DFT results

Crystal, Space group, Theory, Remark, Computed E_gap [eV], observed
Ruddlesden-Popper Ba₂ZrS₄, -, HSE06, -, 1.36, -
MoO₃, No. 129, HSE06, -, 0.82, "MoO3 (Pnma): band gap 2.8 eV (powder, diffuse reflectance)"
Zn₂CoCl₆, No. 15, HSE06, -, 4.73, -
Mn2Pd3Zn, P2/m, r2SCAN, -, 0.00, -
C11H16N2O3, P-1, r2SCAN+rVV10, -, 3.90, -
C₃₀H₃₆B₂O₄, No. 2, HSE06, -, 3.93, -
K₂WBr₄F₂, No. 12, HSE06, -, 1.71, -
Sn₃MoF₉, No. 9, HSE06, -, 3.17, -
Zn₂Ti₃O₈, No. 166, HSE06, -, 3.60, -
Ba5Sm8Mn4O21, I4/m, r2SCAN+U, 4f levels left out, 2.25, -
Cs2RuI2F4, C2/m, r2SCAN+rVV10, -, 0.37, -
CdZn7Se8, F-43m, GW (G0W0 from r2SCAN), -, 2.47, -
RbAc2US6, R3, HSE06, -, 2.65, -
FrB₃H₈, No. 63, HSE06, -, 7.11, -
Sr₃Ge₂B₆O₁₆, No. 2, HSE06, -, 6.61, -
Pu₃SeBr₇, No. 156, HSE06, -, 2.93, -
BaSr₂MnO₅, No. 140, HSE06, -, 2.71, -
TlAuH₂F₈, No. 2, HSE06, -, 2.09, -
Ca₃Si₉B₃₆C, No. 160, HSE06, -, 2.42, -
Li₃Ni₂PtO₆, No. 12, r2SCAN+U, -, 0.00, -
Y2MgPt2, Immm, r2SCAN, -, 0.00, -
Sc₅CoCu₂, No. 55, r2SCAN, -, 0.00, -
CsAsO₃, No. 14, HSE06, -, 5.54, -
WOF3, C2/m, HSE06, -, 0.71, -